BaCu2GeSe4 [P3121]; r2SCAN and r2SCAN+rVV10; ion-clamped dielectric constant 8.69; phonon contribution to the static permittivity 3.16; refractive index 2.95; birefringence Δn 0.022; R (below E_g) 0.244; electronic polarizability 33.8 Å³ per formula unit
Ca2Mn(PO4)2·2H2O [P-1]; HSE; ion-clamped dielectric constant 2.71; refractive index 1.65; birefringence Δn 0.020; R (below E_g) 0.060; electronic polarizability 16.7 Å³ per formula unit; vs experiment: refractive index = 1.644 (fairfieldite, at 589 nm, single tabulated value)
In2Sn2O7 [Fd-3m]; r²SCAN; ion-clamped dielectric constant 4.56; phonon contribution to the static permittivity 21.9; refractive index 2.14; birefringence Δn 0.000; R (below E_g) 0.131; electronic polarizability 17.4 Å³ per formula unit
gillespite-type SrCrSi4O10; HSE; ion-clamped dielectric constant 2.57; refractive index 1.60; birefringence Δn 0.013; R (below E_g) 0.054; electronic polarizability 17.8 Å³ per formula unit
wurtzite GeSi [P63mc]; HSE; ion-clamped dielectric constant 12.0; refractive index 3.47; birefringence Δn 0.134; R (below E_g) 0.305; electronic polarizability 8.00 Å³ per formula unit
rock-salt thallium(I) bromide [Fm-3m]; r2SCAN and r2SCAN+rVV10; ion-clamped dielectric constant 4.72; phonon contribution to the static permittivity 10.6; refractive index 2.17; birefringence Δn 0.000; R (below E_g) 0.137; electronic polarizability 9.51 Å³ per formula unit; vs experiment: TlBr (Pm-3m): refractive index = 2.302 (long-wavelength limit, n infinity); TlBr (cubic, Pm-3m): electronic permittivity = 5.34
Ba3Y2O5F2 [I4/mmm]; r²SCAN (remark: has imaginary modes); ion-clamped dielectric constant 3.41; refractive index 1.85; birefringence Δn 0.073; R (below E_g) 0.089; electronic polarizability 23.2 Å³ per formula unit; frequency of the highest polar LO mode 694 cm⁻¹
ZrVO4 [I41md]; HSE; ion-clamped dielectric constant 5.73; refractive index 2.39; birefringence Δn 0.148; R (below E_g) 0.169; electronic polarizability 9.95 Å³ per formula unit
NiAsO3 [P1]; r2SCAN+U and HSE06; ion-clamped dielectric constant 3.85; phonon contribution to the static permittivity 4.87; refractive index 1.96; birefringence Δn 0.061; R (below E_g) 0.106; electronic polarizability 6.99 Å³ per formula unit
Mg2ZrSnO6 [R3]; r²SCAN; ion-clamped dielectric constant 3.84; phonon contribution to the static permittivity 10.3; refractive index 1.96; birefringence Δn 0.022; R (below E_g) 0.105; electronic polarizability 13.2 Å³ per formula unit
monoclinic chromium trichloride; HSE; ion-clamped dielectric constant 3.70; refractive index 1.92; birefringence Δn 0.235; R (below E_g) 0.100; electronic polarizability 10.1 Å³ per formula unit; vs experiment: refractive index = 2 (at 589 nm, only one index listed)
C6H6CuN5 [Pmmn]; HSE; ion-clamped dielectric constant 2.66; refractive index 1.63; birefringence Δn 0.161; R (below E_g) 0.058; electronic polarizability 17.6 Å³ per formula unit
epsilon-thulium sesquisulfide; HSE; ion-clamped dielectric constant 5.37; refractive index 2.32; birefringence Δn 0.011; R (below E_g) 0.158; electronic polarizability 17.1 Å³ per formula unit
La4Si2O7S3 [I41/amd]; r²SCAN; ion-clamped dielectric constant 4.76; phonon contribution to the static permittivity 13.3; refractive index 2.18; birefringence Δn 0.019; R (below E_g) 0.138; electronic polarizability 35.4 Å³ per formula unit
MgScAlO4 [R3m]; HSE; ion-clamped dielectric constant 3.25; refractive index 1.80; birefringence Δn 0.087; R (below E_g) 0.082; electronic polarizability 7.70 Å³ per formula unit; vs experiment: MgScAlO4 (YbFe2O4 type, R-3m): refractive index = 1.8409 (single crystal, at 589 nm, in the basal plane, variable angle spectroscopic ellipsometry)
BaNiFeF7 [Cc]; HSE; ion-clamped dielectric constant 2.50; refractive index 1.58; birefringence Δn 0.032; R (below E_g) 0.051; electronic polarizability 10.4 Å³ per formula unit
RuSbAs [Pmn21]; HSE; ion-clamped dielectric constant 17.8; refractive index 4.22; birefringence Δn 0.522; R (below E_g) 0.381; electronic polarizability 11.6 Å³ per formula unit
beta-cadmium indium selenide [I-4]; HSE; ion-clamped dielectric constant 6.41; refractive index 2.53; birefringence Δn 0.012; R (below E_g) 0.188; electronic polarizability 30.7 Å³ per formula unit
GdBO3 [C2/c]; HSE; ion-clamped dielectric constant 3.32; refractive index 1.82; birefringence Δn 0.015; R (below E_g) 0.085; electronic polarizability 5.89 Å³ per formula unit; vs experiment: GdBO3 (phase not stated): refractive index = 1.831 (at 589 nm, greatest principal value)
SnP2S6 [R3]; HSE; ion-clamped dielectric constant 5.84; refractive index 2.42; birefringence Δn 0.440; R (below E_g) 0.172; electronic polarizability 30.0 Å³ per formula unit; vs experiment: electronic permittivity = 6.645 (single crystal, in the basal plane, constant term A)
Mg3WO6 [P21/c]; r²SCAN (remark: has imaginary modes); ion-clamped dielectric constant 4.11; refractive index 2.03; birefringence Δn 0.050; R (below E_g) 0.115; electronic polarizability 12.4 Å³ per formula unit; frequency of the highest polar LO mode 824 cm⁻¹
BaV2O6 [P21/c]; HSE; ion-clamped dielectric constant 4.55; refractive index 2.13; birefringence Δn 0.330; R (below E_g) 0.131; electronic polarizability 15.5 Å³ per formula unit
BaMgF4 (barium magnesium fluoride) [Cmcm]; r²SCAN (remark: has imaginary modes); ion-clamped dielectric constant 2.26; refractive index 1.50; birefringence Δn 0.026; R (below E_g) 0.040; electronic polarizability 6.02 Å³ per formula unit; frequency of the highest polar LO mode 611 cm⁻¹; vs experiment: BaMgF4 (Cmc21): refractive index = 1.467 (at 1060 nm, greatest principal value)
Li3AlN2 (lithium aluminum nitride) [Ia-3]; r²SCAN; ion-clamped dielectric constant 4.20; phonon contribution to the static permittivity 4.81; refractive index 2.05; birefringence Δn 0.000; R (below E_g) 0.118; electronic polarizability 6.45 Å³ per formula unit